Calculated properties

Crystal	Space group	Method	Formation energy [eV per atom]	expt.
TaFePt2	I4/mmm	r²SCAN	-0.61	-
SnTi4C3	P63/mmc, #194	r²SCAN+rVV10	-0.95	-
Ba7W16AsO48	P1	r²SCAN+U	-2.35	-
ordered MgSe0.5S0.5	R-3m, #166	HSE	-1.48	-
Co2FeEr2	Cmce, #64	r²SCAN	-0.13	-
ordered SrSn0.0625Ge0.9375O3	Fm-3m, #225	r²SCANh	-2.45	-
TaCu16P15N32	I-4, #82	r²SCANh	-0.33	-
eight-layer shifted hexagonal perovskite Nb6CoBa8O24	-	r²SCAN	-3.11	-
L21 AlZrCo2	-	r²SCAN+rVV10	-0.51	-
Sc5Se7	C2/m	r²SCAN	-1.90	-
SrV2O5	Pmmn	r²SCAN	-2.91	-
Mn3Cs6Cl14	P3, #143	r²SCANh	-1.92	-
YGaN2	Pmc21	HSE	-0.97	-
Mo6InSe4S4	P1, #1	r²SCAN	-0.69	-
InLa3Te6	Pnnm, #58	r²SCAN+rVV10	-1.51	-
CdBaSe2	Pnma, #62	r²SCAN+rVV10	-1.56	-
parkerite (Bi2Ni3S2)	-	r²SCAN	-0.32	-
ordered Sc1.5Ga0.5N	P63/mmc, #194	r²SCAN+rVV10	-1.69	-
InPtHo	P-62m, #189	GGA-PBEsol	-1.02	-
zinc-blende AlP	F-43m	HSE	-0.74	formation enthalpy = -164.5 kJ/mol (298 K, relative to white phosphorus)
GdCsSiS4	P212121, #19	r²SCAN	-1.66	-
MoScN2	C2/m, #12	r²SCAN	-1.36	-
NaNiC2	Amm2	r²SCAN	0.31	-
BaZr(BO3)2	R-3	r²SCAN	-3.18	-
CsCl-type IrGa	Pm-3m	r²SCAN	-0.42	formation enthalpy = -86.6 kJ/mol (give or take 0.019, by direct synthesis calorimetry)
InGe6Te8	R-3, #148	optB88-vdW	-0.04	-
W8Al7CoO32	Cm, #8	r²SCAN+U	-2.55	-
Zr5Ge3	P63/mcm, #193	GGA-PBEsol	-0.88	-
Ca8La8CdCo7Nb8O48	P1	r²SCAN+U	-3.04	-
HgNi6La12	Im-3, #204	r²SCAN+rVV10	-0.27	-
GaAg3Y4	R-3m, #166	r²SCAN	-0.42	-
MoTaC	C2/m, #12	LDA	-0.43	-